Simulation summary

Formula & Symmetry & Case & lab value & Method & Remark & Result \\
\hline
BaInGaO4 & Imma & - & - & SevenNet-l3i5 (machine-learned potential) & - & volume 15.3 Å³/atom \\
Au7Ge & Fm-3m & - & - & N12-SX & - & calculated band gap 0.00 eV \\
ordered In$_{0.75}$Ga$_{0.25}$Se & #156 & - & - & r2SCAN+D3(BJ) & - & hole mass (harmonic mean over directions) 0.235 m_e \\
CrIrTe & #63 & at a pressure of 4 GPa & - & r2SCAN+D3(BJ) & - & bulk modulus 93 GPa \\
Co$_6$BGe$_2$ & #189 & - & - & PET-OMat-S (machine-learned potential) & - & volume 10.8 Å³/atom \\
Y$_4$SiO$_8$ & #12 & - & - & mBJ & doubtful & hole mass (harmonic mean over directions) 6.957 m_e \\
zircon-type YVO$_4$ & - & - & - & DFT (PBEsol) & - & energy of formation -3.13 eV/atom \\
ordered GeS$_{0.25}$Se$_{0.5}$Te$_{0.25}$ & #121 & - & - & DFT (r2SCAN) & - & density 4.535 g/cm³; mean distance to the nearest neighbour 2.617 Å; lattice constant a 5.465 Å; lattice constant c 14.91 Å; mean distance from the Ge site to its 4 nearest neighbours 2.693 Å \\
powellite (CaMoO$_4$) & - & - & band gap 4.5 eV (tetragonal scheelite, single crystal, optical absorption) & DFT (r2SCAN) & - & calculated smallest direct gap 3.773 eV \\
CsS$_3$Br & #160 & - & - & DFT (PBEsol) & - & density 3.150 g/cm³; mean distance to the nearest neighbour 2.572 Å; lattice constant a 7.334 Å; lattice constant c 10.49 Å; mean distance from the Br site to its 3 nearest neighbours 3.019 Å \\
Ta$_2$Si & #140 & +0.8% [100] uniaxial strain & - & PET-MAD-S 1.6 (machine-learned potential) & - & volume 16.0 Å³/atom \\
Ta$_4$Re$_3$ & #139 & - & - & PET-OMat-S (machine-learned potential) & without LO-TO splitting & top optical phonon 209 cm-1 \\
CrW$_3$C$_2$N$_2$ & #187 & - & - & MACE-MPA-0 (machine-learned potential) & - & bulk modulus 424 GPa \\
MnNi7 & Cmmm & on the lattice of MnPd7 & - & WC & - & density of states within about 0.2 eV of the Fermi level 1.656 states/eV per atom; spin polarisation near the Fermi level -76.03 %; largest spin moment on one atom 3.702 μB \\
Mn$_2$Cr$_3$AlS$_8$ & #166 & - & - & DFT (PBEsol) & - & energy of formation -0.77 eV/atom \\
C15 PuPt$_2$ & - & - & - & DFT (PBEsol) & - & net moment 1.71 μB/atom \\
Sb4N6O & Pnnm & - & - & MACE-MPA-0 (machine-learned potential) & - & shear modulus (Hill average) 14.83 GPa; Young's modulus (Hill average) 41.07 GPa; Poisson's ratio (Hill average) 0.385; longitudinal speed of sound in a polycrystal 4.536 km/s; transverse speed of sound in a polycrystal 1.960 km/s; elastic Debye temperature 231.9 K \\
Rb2CdTiO4 & I-4 & - & - & PBEsol+DMFT & - & largest lasting moment of a d shell in the paramagnet 0.048 μB; largest instantaneous moment of a d shell 1.224 μB \\
Rb2Sn2AsBi & P3m1 & - & - & DFT (PBEsol) & - & energy of formation -0.30 eV/atom \\
chalcopyrite CuAlSe$_2$ & #122 & +1.5% isotropic strain within the (100) plane & unstrained CuAlSe2 (chalcopyrite, I-42d): band gap 2.7 eV (direct) & DD-r2SCANH & - & calculated band gap 2.29 eV \\
NbW$_2$ & #227 & - & - & r2SCAN-L & - & density of states within about 0.2 eV of the Fermi level 1.101 states/eV per atom \\
trigonal intermetallic LaYZn2Ga2 & P-3m1 & - & - & DFT (r2SCAN) & - & density 6.366 g/cm³; mean distance to the nearest neighbour 2.756 Å; lattice constant a 4.412 Å; lattice constant c 7.705 Å; mean distance from the La site to its 14 nearest neighbours 3.400 Å \\
Ruddlesden-Popper Ba$_2$SnO$_4$ & #139 & +2% uniaxial deformation along [110], cell otherwise fixed & - & DFT (PBEsol) & - & median energy of the optical transitions 7.938 eV; energy relative to the unstrained cell 3.219 meV/atom; uniaxial stress, positive in tension 3.438 GPa \\
Li$_6$UO$_6$ & #166 & +3% [1$\bar{1}$00] uniaxial strain & - & DD-RSH-CAM & - & calculated smallest direct gap 6.541 eV \\